Computed values

| compound | space group | functional | remark | result | experiment |
|---|---|---|---|---|---|
| CsZr18Se20 | Pmm2 | r2SCAN | - | net magnetic moment 0.0 μB/atom | - |
| NaTi3ReRu2AlBi | I-4m2, #119 | r2SCAN | with spin-orbit coupling | energy above competing phases 72 meV/atom | - |
| ordered CsGaTe1.5S0.5 | C2/c, #15 | HSE06 | - | volume 38 Å³/atom | - |
| B2AsP | Pca21 | r2SCAN+rVV10 | - | shear modulus 156 GPa; Young's modulus 352 GPa | - |
| Mg4ZrS5 | P63/mmc, #194 | r2SCAN | - | volume 18 Å³/atom | - |
| Cr2NbO3(100) slab | P4/mmm, #123 | r2SCAN | - | surface energy 1.6 J/m2 | - |
| NaInTe2 | I-42d, #122 | HSE06 | - | calculated least direct gap 2.12 eV; calculated band gap with spin-orbit coupling 1.91 eV | - |
| HfPt7 | Fm-3m, #225 | r2SCAN | - | shear modulus 74 GPa; Young's modulus 203 GPa | - |
| Ti3W10C13 | R-3m, #166 | r2SCAN | - | shear modulus 271 GPa; Young's modulus 654 GPa | - |
| ζ-V2O5 | - | HSE06 | - | calculated least direct gap 3.25 eV | V2O5 (Pmmn): smallest direct gap 2.3 eV (powder, diffuse reflectance) |
| SiO(SO4) | P212121 | r2SCAN | - | shear modulus 58 GPa; Young's modulus 147 GPa | - |
| CaCu2SiS4 | I-42m, #121 | r2SCAN+rVV10 | - | bulk modulus 66 GPa | - |
| Al4SiCN4(10-11) slab | R3m, #160 | r2SCAN | may be polar | surface energy 2.9 J/m2 | - |
| MgSnBi2(100) slab | I-42d, #122 | r2SCAN+rVV10 | - | surface energy 0.5 J/m2 | - |
| V3Te2Br4 | P-3m1, #164 | r2SCAN+rVV10 | - | volume 26 Å³/atom | - |
| ordered Mn2Ge0.5Si0.5 | P4mm, #99 | r2SCAN | - | bulk modulus 112 GPa | - |